Q: What does r²SCAN+rVV10 shifted to the HSE06 gap give for V2MoO8 [Cmm2]?
A: The n_∞ is 2.38, the electronic dielectric constant is 5.68, the refractive index at a wavelength of 589 nm is 2.54, the long-wavelength Δn is 0.175, the birefringence (λ = 589 nm) is 0.273 and the photon energy hν at the 1 per micron onset of direct absorption is 3.05 eV.

Q: What does r²SCAN shifted to the HSE06 gap give for K2IrCuH6 [P-3m1]?
A: The n_∞ is 1.90, the electronic dielectric constant is 3.59, the refractive index at a wavelength of 589 nm is 1.97, the long-wavelength Δn is 0.297, the birefringence (λ = 589 nm) is 0.384 and the Abbe coefficient is 15.

Q: What does r²SCAN+rVV10 shifted to the HSE06 gap give for CdTe (cadmium(II) telluride)?
A: The n_∞ is 2.68, the electronic dielectric constant is 7.17, the refractive index at a wavelength of 589 nm is 2.99, the photon energy hν at the 1 per micron onset of direct absorption is 1.61 eV, the calculated absorption onset relative to the band gap is 0.03 eV and the photon energy hν at the 10 per micron onset of direct absorption is 2.80 eV.
Measurements on CdTe (F-43m) find a refractive index of 2.67 (infrared) and an electronic permittivity of 7.21.

Task: estimate the r²SCAN shifted to the HSE06 gap result for K2PmPuO6 [Fm-3m] (remark: 4f levels left out).
Answer: n_∞ 2.11, electronic dielectric constant 4.46, refractive index at a wavelength of 589 nm 2.23, Abbe coefficient 11, photon energy hν at the 1 per micron onset of direct absorption 3.30 eV and calculated absorption onset relative to the band gap 0.02 eV

Task: estimate the r²SCAN+rVV10 shifted to the HSE06 gap result for C16H18 [C2/c].
Answer: n_∞ 1.75, electronic dielectric constant 3.06, refractive index at a wavelength of 589 nm 1.78, long-wavelength Δn 0.101, birefringence (λ = 589 nm) 0.114 and Abbe coefficient 32

Task: estimate the r²SCAN+rVV10 shifted to the HSE06 gap result for C6H12N2O5S [P-1].
Answer: n_∞ 1.68, electronic dielectric constant 2.81, refractive index at a wavelength of 589 nm 1.70, long-wavelength Δn 0.207, birefringence (λ = 589 nm) 0.228 and Abbe coefficient 37

Q: What does r²SCAN+rVV10 shifted to the HSE06 gap give for rhombohedral indium(II) selenide?
A: The n_∞ is 2.75, the electronic dielectric constant is 7.58, the refractive index at a wavelength of 589 nm is 3.00, the long-wavelength Δn is 0.181, the birefringence (λ = 589 nm) is 0.102 and the photon energy hν at the 1 per micron onset of direct absorption is 1.24 eV.
In experiments on it, the electronic permittivity is 7.4 (in the basal plane).

Q: What does r²SCAN+rVV10 shifted to the HSE06 gap give for MnTl2SnPo4 [I-42m]?
A: The n_∞ is 3.98, the electronic dielectric constant is 15.8, the refractive index at a wavelength of 589 nm is 4.11, the long-wavelength Δn is 0.223, the birefringence (λ = 589 nm) is 0.081 and the photon energy hν at the 1 per micron onset of direct absorption is 0.90 eV.

Task: estimate the r²SCAN+U+rVV10 shifted to the HSE06 gap result for Ni(UO2)2(PO4)2·12H2O [P-1].
Answer: n_∞ 1.59, electronic dielectric constant 2.52, refractive index at a wavelength of 589 nm 1.61, long-wavelength Δn 0.085, birefringence (λ = 589 nm) 0.082 and Abbe coefficient 49

Task: estimate the r²SCAN+U shifted to the HSE06 gap result for Ba2HfVO6 [I4/mmm].
Answer: n_∞ 2.16, electronic dielectric constant 4.65, refractive index at a wavelength of 589 nm 2.22, long-wavelength Δn 0.095, birefringence (λ = 589 nm) 0.117 and photon energy hν at the 1 per micron onset of direct absorption 3.68 eV

Task: estimate the r²SCAN shifted to the HSE06 gap result for Rb2KZrOF5 [I4mm].
Answer: n_∞ 1.50, electronic dielectric constant 2.24, refractive index at a wavelength of 589 nm 1.51, long-wavelength Δn 0.078, birefringence (λ = 589 nm) 0.084 and Abbe coefficient 65

Task: estimate the r²SCAN shifted to the HSE06 gap result for Ba2PrSbO6 [Fm-3m] (remark: 4f levels left out).
Answer: n_∞ 1.94, electronic dielectric constant 3.78, refractive index at a wavelength of 589 nm 1.98, Abbe coefficient 41, photon energy hν at the 1 per micron onset of direct absorption 6.29 eV and calculated absorption onset relative to the band gap 0.60 eV